Q: What does r2SCAN give for the copper palladium telluride CuPdTe₂ (C2/m, no. 12)?
A: The hyperbolic bandwidth is 0.00 eV and the mean imaginary part of the interband dielectric function from 800 to 2500 nm is 36.

Task: estimate the r2SCAN result for intermetallic VCuSn₂ (P4/nmm, no. 129).
Answer: E_form 0.11 eV/atom

Task: estimate the r2SCAN result for the strontium palladium gallium silicide Sr₂Pd₃GaSi₄ (P-4m2, no. 115).
Answer: number of electrons in occupied 4d states per Pd atom 9.3, centre of gravity of the occupied Pd 4d states with respect to the Fermi energy -3.90 eV, number of electrons in occupied 4s states per Ga atom 1.1, centre of gravity of the occupied Ga 4s states with respect to the Fermi energy -7.19 eV, number of electrons in occupied 4p states per Ga atom 2.3 and centre of gravity of the occupied Ga 4p states with respect to the Fermi energy -4.10 eV

Task: estimate the r2SCAN result for Ba7Sn3N2 (Cmmm).
Answer: DOS at the Fermi level 0.11 per eV per atom

Q: What does r2SCAN give for intermetallic Sr₂CrPt₄Ga₃ (P-4m2, no. 115)?
A: The strontium electric field gradient (Vzz) is 2.14 ×10²¹ V/m², the electric field gradient asymmetry η at the strontium nucleus is 0.50, the Sr quadrupolar coupling constant CQ (absolute value) is 15.8 MHz, the highest ν_NQR(Sr) is 2.57 MHz, the chromium electric field gradient (Vzz) is 0.21 ×10²¹ V/m² and the electric field gradient asymmetry η at the chromium nucleus is 0.00.

Task: estimate the r2SCAN with spin–orbit coupling result for RbAgSrCl4 (P21/m).
Answer: spin splitting of the valence band 0.00 meV, α (VB spin splitting) 0.00 eV Å, conduction-band spin splitting Δc 0.00 meV and spin-splitting coefficient α for conduction electrons 0.00 eV Å

Q: What does r2SCAN give for intermetallic YHfCu₂Sn₂ (P-3m1, no. 164)?
A: The ⟨q_Bader⟩(Y) is 1.61 e, the ⟨q_Bader⟩(Hf) is 1.36 e, the ⟨q_Bader⟩(Cu) is -0.56 e and the ⟨q_Bader⟩(Sn) is -0.93 e.

Task: estimate the r2SCAN result for intermetallic ZrTa₃Co₂ (Fmm2, no. 42).
Answer: bulk modulus 205 GPa

Q: What does r2SCAN give for intermetallic Mg₂VNi₉ (P4/mmm, no. 123)?
A: The magnetic polarization J is 0.20 T and the DOS spin polarization at EF is -66 %.

Q: What does r2SCAN give for the copper cobalt sulfide CuCoS₂ (R-3m, no. 166)?
A: The E_form is -0.39 eV/atom.

Q: What does r2SCAN+rVV10 give for CsCoS2 (C2/m)?
A: The electron effective mass m* is 3.20 m₀.

Q: What does r2SCAN+rVV10 give for RbAuPaTe3 (Cmcm)?
A: The E_above_hull is 0.0 meV/atom, the cohesive energy Ec is 4.14 eV/atom, the volumetric mass density is 7.35 g cm⁻³ and the formation energy E_f calculated with spin–orbit coupling (SOC) is -0.961 eV/atom.

Q: What does r2SCAN+rVV10 give for C₁₃H₉AlBCl₆N (P-1, no. 2)?
A: The electron effective mass mn* (density of states) is 3.9 m₀, the Nc at 300 K is 1.9e+20 cm^-3, the energy difference between the first and second conduction bands is 0.11 eV, the effective mass of holes is 3.3 m₀, the mh* (DOS) is 3.8 m₀ and the Nv at 300 K is 1.9e+20 cm^-3.

Task: estimate the r2SCAN+rVV10 result for Sc3In2Te6 (C2/m).
Answer: ρλ along the worst axis 61.3 ×10⁻¹⁶ Ω m²

Q: What does r2SCAN+rVV10 give for C₁₈H₂₀N₆O₁₀ (C2, no. 5)?
A: The C11 is 49.4 GPa, the C12 is 14.1 GPa, the C13 is 18.1 GPa, the C22 is 28.6 GPa, the C23 is 12.7 GPa and the C33 is 21.4 GPa.

Q: What does r2SCAN give for the strontium zinc ruthenium oxide Sr₆ZnRu₂O₁₂ (C2/m, no. 12)?
A: The relative change in magnetic moment per unit volumetric strain, (dM/M)/(dV/V) is 0.36 and the B is 123 GPa.

Task: estimate the HSE06 result for the bismuth hafnium selenide BiHfSe (C2/m, no. 12).
Answer: bandgap calculated with spin–orbit coupling (SOC) 0.00 eV

Task: estimate the r2SCAN result for La3CuAl (C2/m).
Answer: perceptual lightness L* 83, a* value -1, CIELAB yellow-blue coordinate b* 2 and CIELAB chroma 2

Q: What does r2SCAN give for intermetallic La₂PtAu₃ (Pmm2, no. 25)?
A: The partial DOS of La 5d states at EF per eV and La atom is 0.91, the partial DOS of La 4f states at EF per eV and La atom is 0.11, the partial DOS of Pt 5d states at EF per eV and Pt atom is 0.16 and the partial DOS of Au 5d states at EF per eV and Au atom is 0.057.

Q: What does HSE06 give for MoO₂Cl₂ (Pmm2, no. 25)?
A: The calculated E_gap is 2.34 eV.

Task: estimate the r2SCAN result for the radium americium oxide RaAmO₃ (R-3c, no. 167).
Answer: E_form -3.02 eV/atom

Q: What does r2SCAN give for intermetallic V₂MoIn (P4/mmm, no. 123)?
A: The partial DOS of V 3d states at EF per eV and V atom is 0.55, the partial DOS of Mo 4d states at EF per eV and Mo atom is 0.18, the partial DOS of In 5s states at EF per eV and In atom is 0.004 and the partial DOS of In 5p states at EF per eV and In atom is 0.031.

Task: estimate the r2SCAN+rVV10 result for the lanthanum gallium bromide La₁₀Ga₅Br₄ (I4/mcm, no. 140).
Answer: C11 86.7 GPa, C12 30.2 GPa, C13 28.5 GPa, C33 78.8 GPa, C44 13.2 GPa and C66 30.5 GPa

Q: What does r2SCAN+rVV10 give for C₁₀H₈F₃LiN₄O (P-1, no. 2)?
A: The number of electrons in occupied 2p states per C atom is 2.5, the VBM-referenced center of mass of the occupied C 2p partial DOS is -4.69 eV, the number of electrons in occupied 2p states per O atom is 4.4, the VBM-referenced center of mass of the occupied O 2p partial DOS is -3.16 eV, the number of electrons in occupied 2p states per N atom is 3.6 and the VBM-referenced center of mass of the occupied N 2p partial DOS is -3.30 eV.

Task: estimate the r2SCAN result for the zirconium tin antimonide Zr₂SnSb₃ (P-4m2, no. 115).
Answer: ρλ along the worst axis 71.1 ×10⁻¹⁶ Ω m²

Q: What does HSE06 give for the tantalum oxide Ta₂O₅ (C2/m, no. 12)?
A: The calculated minimum vertical gap between the valence and conduction bands is 4.64 eV, the bandgap calculated with spin–orbit coupling (SOC) is 3.80 eV and the calculated lowest direct bandgap including spin-orbit interaction is 4.59 eV.
In the lab, Ta2O5 (Amm2) shows a band gap of 4.0 eV (powder, diffuse reflectance). In the lab, Ta2O5 (phase not stated) shows a band gap of 4.2 eV (300 K).

Q: What does r2SCAN+rVV10 give for the strontium gadolinium antimonide Sr₃GdSb₃ (Cc, no. 9)?
A: The max. atomic-sphere spin moment ms is 7.08 Bohr magnetons, the splitting between spin-up and spin-down bands averaged over the top 1 eV of filled states is 0.013 eV, the average spin splitting in the lowest 1 eV of unoccupied states is 0.021 eV and the energy by which the best altermagnetic configuration is favored over the best non-altermagnetic one is 0.3 meV per magnetic atom.

Q: What does r2SCAN give for Na4YPu3S8 (R-3m)?
A: The on-site magnetic moment m_Pu is 4.74 Bohr magnetons.

Q: What does r2SCAN+rVV10 give for RbNaPu2Cl8 (P2/m)?
A: The average volume per atom is 30.7 A^3/atom.

Task: estimate the r2SCAN+rVV10 result for the cesium strontium copper chloride Cs₂SrCu₂Cl₆ (C2/m, no. 12).
Answer: energy offset between the first and second valence bands 0.00 eV

Q: What does r2SCAN give for Ni3Zn2Al (P4/mmm)?
A: The Al quadrupolar coupling constant CQ (absolute value) is 0.397 MHz and the highest ν_NQR(Al) is 0.119 MHz.

Q: What does r2SCAN+rVV10 give for the thallium cerium silver selenide Tl₂CeAg₂Se₄ (C2/m, no. 12)?
A: The thallium electric field gradient (Vzz) is -4.00 ×10²¹ V/m², the electric field gradient asymmetry η at the thallium nucleus is 0.18, the silver electric field gradient (Vzz) is 0.60 ×10²¹ V/m² and the electric field gradient asymmetry η at the silver nucleus is 0.81.